Simulation summary

r2SCAN+D4 run on α-quartz SiO2 (space group P3221) finished: atomic volume = 12.4 Å^3/atom; vs measured: volume = 12.56 Å³/atom (diffraction)
PBE+D3 run on LaCeBr6 (space group P-6), +3% uniaxial strain along [0001], other dimensions held finished: highest spin magnetic moment among all atomic sites = 0.961 μ_B
CHGNet 0.3.0 (machine-learned potential) run on Cs2BaZrS4 (space group P-3m1), at p = 1 GPa finished: atomic volume = 30.5 Å^3/atom
PET-OMat-S+D3(BJ) (machine-learned potential) run on GeSi5N8 (space group Pm), -1.2% biaxial strain in the (010) plane finished: atomic volume = 10.6 Å^3/atom
r2SCAN run on YScAlN3 (space group Imm2), +2.4% biaxial strain in the (001) plane (remark: doubtful) finished: electron effective mass m* = 0.35 m_e
LAK run on VTa2Si6 (space group Fmmm) finished: atomic volume = 14.1 Å^3/atom
SevenNet-0 (machine-learned potential) run on ScNbC2 (space group R-3m), +1% equibiaxial strain in (0001) finished: E(ε) − E(0) = 2.759 meV atom⁻¹, mean biaxial stress (tension positive) = 3.572 GPa
r2SCAN run on Ba2SbNbO6 (space group Amm2) finished: enthalpy of formation = -2.68 eV atom⁻¹
PW91 run on TaAl (space group P-6m2) finished: N(E) within ~0.2 eV of E_F = 0.503 states/eV per atom, avg. Fermi velocity v_F = 5.774 10⁵ m/s
PBEsol run on PdNiAg2Sn4 (space group P-3m1) finished: N(E) within ~0.2 eV of E_F = 0.396 states/eV per atom
PBEsol run on Lu2ScAlO6 (space group I4/m) (remark: doubtful) finished: hole effective mass (harmonic mean over directions) = 1.278 m_e
PET-OMAD-S (machine-learned potential) run on Hf2Rh (space group I4/mcm) finished: enthalpy of formation = -0.57 eV atom⁻¹; vs measured: Hf2Rh (Fd-3m): formation enthalpy = -201 kJ/mol (give or take 0.016)
rev-vdW-DF2 run on LiPd2Sn (space group Fm-3m) finished: atomic volume = 16.3 Å^3/atom; vs measured: volume = 15.36 Å³/atom (diffraction)
PBEsol run on CdHg4ZnTe6 (space group Cm) (remark: without LO-TO splitting) finished: highest optical phonon frequency at Γ = 167 cm^-1
MACE-MPA-0 (machine-learned potential) run on Ba2ZrPbO6 (space group Fm-3m) (remark: without LO-TO splitting) finished: highest optical phonon frequency at Γ = 712 cm^-1
GW (G₀W₀@PBE) run on HfSnS2Se2 (space group P3m1), -3% biaxial strain in the (0001) plane finished: theoretical direct gap E_g,dir = 1.777 eV